Computed values

## TeSe2O6 (space group Pa-3, #205)
r²SCAN+rVV10 results
volume: 16.9 Å3/atom

## Li6LaSb3 (space group R-3m, #166), temperature: 900, bands: hse06, carriers: electrons, doping: 19
strained cells' stresses (r²SCAN) results
AMSET input longitudinal modulus: 81 GPa

## TiAl7 (space group P4/mmm)
r2SCAN results
r2SCAN resistivity of a square wire of width 8 nm at 300 K: 26.0 uOhm cm

## Y4Te2Se3 (space group P-3m1, #164)
vdW-DF3-opt2 results
volume: 27.4 Å3/atom

## AcNiGe2Si (space group I4mm, #107)
r2SCAN results
formation energy per atom: -0.58 eV atom⁻¹

## Cu5Te4 (space group Pmm2)
r2SCAN results
volume: 22.8 Å3/atom

## (0001)-oriented Li2CuAs surface (space group P6_3/mmc, #194)
r2SCAN results
WF: 1.78 eV

## NaCuTe (space group P4/nmm, #129)
HSE06 results
volume: 23.0 Å3/atom
expt.: volume = 22.73 Å³/atom (diffraction)